| Crystal | Space group | System | Theory | Remark | Result | experiment |
|---|---|---|---|---|---|---|
| rhombohedral In₂O₃ | - | - | DFT-PBEsol | - | average volume per atom 13 Å³/atom | volume 12.61 Å³/atom (diffraction) |
| ZrS | P4/nmm | (001) surface, 5.4 Å film | DFT (LDA) | - | electronic density of states near the Fermi level (within about 0.2 eV) 0.684 states/eV per atom | - |
| TiTaAgAl₃ | #38 | - | DFT-PBE | - | electronic density of states near the Fermi level (within about 0.2 eV) 0.471 states/eV per atom | - |
| B1 RbF (001) | - | 11.5 Å thick film | HSE06@PBE | - | theoretical minimum direct band gap 6.769 eV | bulk RbF (Fm-3m): band gap 10.0 eV (approximate value) |
| CdHg4Se5 | I-4m2 | (100) surface, 6.6 Å film | r2SCAN+D3(BJ) | - | theoretical minimum direct band gap 0.935 eV | - |
| ZrTa₅C₆ | #164 | neutral tantalum-site vacancy (site 1 of 3), pure-element reservoirs, 48-atom supercell | DFT-PBEsol | - | E_form 5.9 eV | - |
| Hf₃ZrS₇Se | #1 | niobium-for-hafnium substitution (site 2 of 3), 1 out of 6 | DFT (LDA) | doubtful: the moment doesn't fit the electron count, so bands are partly filled on this k-mesh | theoretical highest occupied to lowest unoccupied eigenvalue gap 0.000 eV | - |
| wurtzite GaSb | P63mc | (10-10) surface, 11.2 Å film | DFT-PBEsol | - | E_vac − E_CBM 4.1 eV | GaSb (F-43m): electron affinity 4.06 eV (approximate value) |
| HfPtSi₂ (100) | #31 | 4.1 Å thick film | DFT-PBE | - | electronic density of states near the Fermi level (within about 0.2 eV) 0.426 states/eV per atom | - |
| BaO₂ | #62 | fluorine-for-oxygen substitution (site 2 of 2), 1 out of 16 | PBE0 | - | theoretical max. energy gap near EF 3.567 eV; theoretical highest occupied to lowest unoccupied eigenvalue gap 1.981 eV; total spin moment per cell 1 Bohr magnetons; maximum site-projected spin moment 0.337 Bohr magnetons | - |
| cubic CsCdBr₃ | - | - | DFT-r2SCAN | - | lattice parameter along the a axis 5.545 Å; crystal density 4.724 g/cc; average nearest-neighbour interatomic distance 3.002 Å; average bond length from Br to its 2 closest atoms 2.772 Å | a = 5.33 Å (diffraction); CsCdBr3 (hexagonal, P63/mmc): density 4.77 g/cm³ |
| Sr₃CdIrO₆ | #167 | - | DFT (LDA) | - | total magnetic moment per atom 0.1 μB/atom | - |